DFT (PBE) gives AgCrTe2 in R3m (biaxial ε_∥ = +3%, (0001) plane) a minimum optical phonon frequency ω_min at the Γ point (imaginary modes negative) of 52.59 cm^-1.

MACE-MPA-0+D3(BJ) (machine-learned potential) predicts that Cu7O4Tl in P2/m has a minimum optical phonon frequency ω_min at the Γ point (imaginary modes negative) of 36.58 cm^-1.

PET-OMat-S (machine-learned potential) gives Ni3Si8V in Cmmm a minimum optical phonon frequency ω_min at the Γ point (imaginary modes negative) of -51.91 cm^-1.

MACE-MPA-0 (machine-learned potential) gives CsCl-type AlPd (biaxial ε_∥ = +0.5%, (110) plane) a minimum optical phonon frequency ω_min at the Γ point (imaginary modes negative) of 199.3 cm^-1.

DFT (PBE) gives a sheet of NiCl2 a minimum optical phonon frequency ω_min at the Γ point (imaginary modes negative) of 160.0 cm^-1.

r2SCAN meta-GGA predicts that CdGaInO4 in R3m (P = 7.5 GPa) has a minimum optical phonon frequency ω_min at the Γ point (imaginary modes negative) of 60.97 cm^-1.

PET-OMat-S (machine-learned potential) gives As2In4PSb in P-42m a minimum optical phonon frequency ω_min at the Γ point (imaginary modes negative) of 49.01 cm^-1.

revPBE gives AlAu2Sn in P-6m2 (ε_[0001] = -2.25%, uniaxial) a minimum optical phonon frequency ω_min at the Γ point (imaginary modes negative) of 45.84 cm^-1.

GFN1-xTB (tight binding) gives AsIn5P4 in R3m a minimum optical phonon frequency ω_min at the Γ point (imaginary modes negative) of 26.01 cm^-1.

SevenNet-0 (machine-learned potential) gives MgZn4O5 in I-4m2 a minimum optical phonon frequency ω_min at the Γ point (imaginary modes negative) of 87.49 cm^-1.

SevenNet-0 (machine-learned potential) predicts that an atomically thin sheet of Cd2Cl6Zn (+3.6% equibiaxial in-plane strain) has a minimum optical phonon frequency ω_min at the Γ point (imaginary modes negative) of 41.70 cm^-1.

PET-OMat-S+D3(BJ) (machine-learned potential) predicts that HgTe2Zn in P-4m2 has a minimum optical phonon frequency ω_min at the Γ point (imaginary modes negative) of 27.66 cm^-1.

DFT (PBE) gives LuOCl in P4/nmm a minimum optical phonon frequency ω_min at the Γ point (imaginary modes negative) of 53.79 cm^-1, an average high-frequency dielectric constant of 3.670 and an isotropically averaged refractive index n(λ → ∞) of 1.916.

PET-OMat-S (machine-learned potential) predicts that Bi2GaIn in P3m1 has a minimum optical phonon frequency ω_min at the Γ point (imaginary modes negative) of 21.84 cm^-1.

PBE+D3(BJ) predicts that BGaNSb in P-6m2 has a minimum optical phonon frequency ω_min at the Γ point (imaginary modes negative) of -192.8 cm^-1.

revPBE gives hexagonal close-packed Ti (sheared by +1.8% between the [0001] and [1-100] axes) a minimum optical phonon frequency ω_min at the Γ point (imaginary modes negative) of 130.7 cm^-1.

DFT (PBEsol) gives rock-salt LiCl in Fm-3m (-2% biaxial strain in the (110) plane) a minimum optical phonon frequency ω_min at the Γ point (imaginary modes negative) of 213.1 cm^-1, an average high-frequency dielectric constant of 3.123 and an isotropically averaged refractive index n(λ → ∞) of 1.767. When unstrained LiCl (Fm-3m) is measured, the refractive index is 1.663 (at 589 nm, grain immersion in white light). When unstrained LiCl (NaCl type, Fm-3m) is measured, the electronic permittivity is 2.7 (infrared reflectivity oscillator fit).

DFT (PBEsol) predicts that cubic perovskite CdF3Rb has a minimum optical phonon frequency ω_min at the Γ point (imaginary modes negative) of 54.94 cm^-1.

SevenNet-0 (machine-learned potential) predicts that In2ZnGe in Cmcm (remark: doubtful: it relaxed to a cell whose proportions differ from the given one's by over 8%) has a minimum optical phonon frequency ω_min at the Γ point (imaginary modes negative) of -32.50 cm^-1.

SevenNet-l3i5 (machine-learned potential) gives Mg2Al5 in I4/mmm a minimum optical phonon frequency ω_min at the Γ point (imaginary modes negative) of 49.96 cm^-1.

PW91 gives AlGaP2 in P3m1 (P = 0.5 GPa) a minimum optical phonon frequency ω_min at the Γ point (imaginary modes negative) of 90.16 cm^-1.

DFT (PBE) predicts that LiH2OCl in Cmcm has a minimum optical phonon frequency ω_min at the Γ point (imaginary modes negative) of 89.99 cm^-1.

PBE+D3(BJ) gives Se2Zr in P-3m1 (ε_[11-20] = -4.5%, uniaxial) a minimum optical phonon frequency ω_min at the Γ point (imaginary modes negative) of 112.1 cm^-1.

MACE-MPA-0 (machine-learned potential) gives S8Sn3Ti in R-3m (keeping the HfSn3S8 lattice) a minimum optical phonon frequency ω_min at the Γ point (imaginary modes negative) of 48.48 cm^-1.

PET-OMAD-S (machine-learned potential) predicts that a sheet of WTe2 has a minimum optical phonon frequency ω_min at the Γ point (imaginary modes negative) of 119.0 cm^-1.

PET-OMAD-S (machine-learned potential) gives AlB2 in P6/mmm a minimum optical phonon frequency ω_min at the Γ point (imaginary modes negative) of 295.4 cm^-1.

DFT (PBEsol) gives AlGaP2Se8 in C2 a minimum optical phonon frequency ω_min at the Γ point (imaginary modes negative) of 38.83 cm^-1.

PET-OMat-S+D3(BJ) (machine-learned potential) gives BiSbSeTe2 in R3m (biaxial ε_∥ = +1.2%, (0001) plane) a minimum optical phonon frequency ω_min at the Γ point (imaginary modes negative) of 45.61 cm^-1.

DFT (PBEsol) predicts that InNaO in P-42m has a minimum optical phonon frequency ω_min at the Γ point (imaginary modes negative) of -138.6 cm^-1.

PET-OMAD-S (machine-learned potential) predicts that Li2AuGa in F-43m (at 15 GPa) has a minimum optical phonon frequency ω_min at the Γ point (imaginary modes negative) of 192.1 cm^-1.

PET-OMAD-S (machine-learned potential) predicts that Ga2In3N6Y in Amm2 has a minimum optical phonon frequency ω_min at the Γ point (imaginary modes negative) of -215.2 cm^-1.

EAM (force field) predicts that L10 FeNi in P4/mmm (biaxial ε_∥ = +3%, (100) plane) has a minimum optical phonon frequency ω_min at the Γ point (imaginary modes negative) of 171.0 cm^-1.